Calculated properties

* PtHg₂ in P4/mmm: r2SCAN volume 22.3 Å³ per atom [measured: volume = 21.33 Å³/atom (diffraction)]
* orthorhombic YFeO₃ in Pnma: HSEsol (remark: in its own antiferromagnetic order) net magnetic moment 0.00 μB per atom
* Cd₂Re₂O₇ in Fd3̄m: HSEsol spin moment of Re 0.94 μB
* LiGdF₄ in I4₁/a: RPBE calculated band gap 4.62 eV